DFT results

Task: estimate the LDA result for rhombohedral AlFe3Mg2 [R-3m].
Answer: mean atomic volume 13.3 A^3/atom

Q: What does PET-MAD-S 1.6 (machine-learned potential) give for orthorhombic Mo2NbZrSi2 [Pmn2_1]?
A: The mean atomic volume is 16.2 A^3/atom.

Task: estimate the PET-OMat-S (machine-learned potential) result for orthorhombic HgCd3Te4 [Fmm2].
Answer: mean atomic volume 36.5 A^3/atom

When LaP (Fm-3m) is measured, the volume is 27.18 Å³/atom (diffraction).
Task: estimate the PBEsol result for rock-salt lanthanum phosphide [Fm-3m].
Answer: mean atomic volume 26.7 A^3/atom

Q: What does r2SCAN give for tetragonal Ni2Ba3O6 [I4/mmm] (-0.8% biaxial strain in the (100) plane)?
A: The mean atomic volume is 14.8 A^3/atom.

Q: What does PBEsol give for Cu5AuAg2In6Sn2 [Fmm2]?
A: The mean atomic volume is 18.6 A^3/atom.

Experiment gives InFeCo2 (Fm-3m) a volume of 11.67 Å³/atom (diffraction).
Task: estimate the LDA result for L21 InFeCo2.
Answer: mean atomic volume 12.3 A^3/atom

Task: estimate the PET-OMAD-S (machine-learned potential) result for cubic MoLi2S4 [Fd-3m].
Answer: mean atomic volume 19.4 A^3/atom